First-principles data

Crystal, Space group, System, experiment, Functional, Result
(0 1 0) AgCdInS3 surface, No. 8, -, -, r²SCAN+rVV10, semilocal electron affinity 5.00 eV; semilocal ionisation energy 5.63 eV
BaAs3, No. 12, -, -, r²SCAN+rVV10, volume 27.4 Å³ per atom
Ti2CuSi2, No. 128, -, -, DFT (r2SCAN), magnetic moment 0.00 μB per atom
MgHf2Ni9, No. 123, -, -, DFT (r2SCAN), elongation of the equilibrium shape 1; flatness of the equilibrium shape 1.12; mean surface energy of the equilibrium shape 2.22 J/m²; formation energy of a 5 nm particle -0.121 eV per atom; sphericity of the equilibrium shape 0.94
Tl2Ba2Ca3Cu4O12 (Tl-2234), -, -, -, r²SCAN+rVV10, bulk modulus 113 GPa
BiCuW2O8, No. 2, pH: 7, -, "a Pourbaix diagram (r²SCAN, with tabulated energies of ions and oxides)", "driving force to decompose in water at pH 7 and 1.23 V 0.11 eV per atom; share of its atoms other than O and H that dissolve or leave as gas at pH 7 and 1.23 V 38 %; volume of the solids with oxygen that it turns into at pH 7 and 1.23 V, over its own 0.5"
chalcopyrite AgGaS2, -, -, -, HSE06+D3, magnetic moment 0.00 μB per atom
GeSi2S6, C2/c, -, -, r²SCAN+rVV10, bulk modulus 32 GPa
SrRh4Sb2, P42/mnm, -, -, DFT (r2SCAN), formation energy -0.55 eV per atom
KAlSb4, Pnma, -, -, r²SCAN+rVV10, density 4.66 g/cm³; energy above competing phases -20 meV/atom; cohesive energy 2.95 eV/atom
Ag8Zn16InGa7S32, No. 121, -, -, r²SCANh, calculated band gap 2.64 eV
K2SnTe3, No. 2, -, -, DFT (r2SCAN), depth of the self-trapped hole's level 1.09 eV; hole self-trapping energy 0.39 eV
Ti5In, No. 65, -, -, DFT (r2SCAN), bulk modulus 108 GPa
Cu2C3S3, P-1, -, -, r²SCAN+rVV10, density 3.75 g/cm³; energy above competing phases 182 meV/atom; cohesive energy 5.05 eV/atom; states at Fermi level 0.14 per eV per atom
Fe4O5, No. 63, -, volume 9.94 Å³/atom (diffraction), r²SCAN+U, volume 10.0 Å³ per atom
SbSiTe3, No. 148, -, "band gap 0.6 eV (powder, optical absorption edge)", HSE06 with spin-orbit coupling, calculated band gap 0.66 eV